DFT results

Ga₄AlSb₄As (Imm2) by rMS-RPBEl -> E_form -0.17 eV/atom
In₃GaSe₃S (Cm), uniaxial [001] strain of +1.5% by r²SCAN+D3(BJ) (remark: without LO-TO splitting) -> highest-frequency Γ mode without LO–TO splitting 286 cm⁻¹
half-Heusler TiIrSb (F-43m), -1.2% uniaxial strain along [110] by PBEsol -> elastic strain energy 1.631 meV atom⁻¹, uniaxial normal stress (compression negative) -2.154 GPa
NiAs-type TiAs (P63/mmc), at 4 GPa by r²SCAN+rVV10 -> DOS within ~0.2 eV of E_F 0.728 states/eV per atom, mean magnitude of the group velocity on the Fermi surface 3.285 10⁵ m/s
LiSrAs (P4/nmm) by AFQMC -> atomization energy per atom 3.240 eV/atom
LiLa₂AuO₂Te₂ (P4̄m2), biaxially strained by -0.75% in the (001) plane by r²SCAN+D3(BJ) -> volume 21.2 Å³ per atom
Ca2FeN2 (C2/m) by vdW-DF (remark: not the ground state) -> DOS within ~0.4 eV of E_F 0.337 states/eV per atom, near-E_F spin polarization 0.12 %, largest atomic spin magnetic moment 1.611 Bohr magnetons
InGa₃P₃Sb (P3m1) by SevenNet-0 (machine-learned potential) (remark: without LO-TO splitting) -> highest-frequency Γ mode without LO–TO splitting 333 cm⁻¹
CsSnFBr2 (P21/m) by r2SCAN -> E_form -1.89 eV/atom
Rb₂AgAlI₆ (Fm3̄m) by SevenNet-l3i5 (machine-learned potential) -> polycrystalline shear modulus in the Voigt-Reuss-Hill approximation 6.97 GPa, Young's modulus (Voigt–Reuss–Hill average) 18.64 GPa, elastic tensor component C11 29.54 GPa, elastic tensor component C12 13.87 GPa, elastic tensor component C44 6.45 GPa, ν (Hill average) 0.337
MgHgSn₂P₄ (I4̄) by vdW-DF-cx -> lowest optical phonon frequency at Γ (imaginary shown as negative) 47.59 cm⁻¹
AsPTe₃ (Cm) by HSE06+D3(BJ) -> calculated band gap 0.43 eV
SrCuTeF (P4/nmm) by r2SCAN (remark: without LO-TO splitting) -> highest-frequency Γ mode without LO–TO splitting 271 cm⁻¹
CuGaO₂ (Pna2₁) by PBEsol (remark: without LO-TO splitting) -> highest-frequency Γ mode without LO–TO splitting 678 cm⁻¹ [expt.: CuGaO2 (rhombohedral delafossite, R-3m): highest zone-centre phonon = 729 cm⁻¹ (Raman spectroscopy)]
Mg₂Zn₂S₃Te (Amm2) by PBE0+SOC -> Θ_D (elastic) 299.1 K
ordered Cd₀.₂₅Zn₀.₇₅O (P4̄m2), uniaxial [001] strain of +0.5% by PBEsol -> calculated E_g (direct) 0.178 eV [expt.: Cd0.25Zn0.75O (alloy, P63mc): band gap = 2.46 eV (film, near-band-edge luminescence)]
Cd₂Be₂SSe₃ (P3m1) by r2SCAN (remark: without LO-TO splitting) -> highest-frequency Γ mode without LO–TO splitting 597 cm⁻¹
2H-GaP, biaxially strained by +2.4% in the (101̄0) plane by LDA -> elastic strain energy 13.38 meV atom⁻¹, half-trace of the in-plane stress tensor (compression negative) 4.318 GPa
RbZnSb (P6₃/mmc) by r2SCAN (remark: without LO-TO splitting) -> highest-frequency Γ mode without LO–TO splitting 202 cm⁻¹
CaZrHf₂O₇ (C2) by r2SCAN -> electron effective mass 0.52 m_e
RbCdBiBr₃Cl₃ (P1) by r2SCAN (remark: doubtful) -> electron effective mass 1.10 m_e
TiSn₂S₃Se₃ (P3m1) by PET-OMAD-S+D3(BJ) (machine-learned potential) -> polycrystalline shear modulus in the Voigt-Reuss-Hill approximation 27.26 GPa, Young's modulus (Voigt–Reuss–Hill average) 68.42 GPa, elastic tensor component C11 123.2 GPa, elastic tensor component C12 34.29 GPa, elastic tensor component C13 21.90 GPa, elastic tensor component C33 54.03 GPa
CH₂P₄ (P1) by HSE06+D3(BJ) -> calculated E_g (direct) 2.405 eV
LuIr₂Al₃ (P6/mmm) by HSE06 (remark: doubtful: it includes the strain energy of another functional's geometry) -> E_form -0.95 eV/atom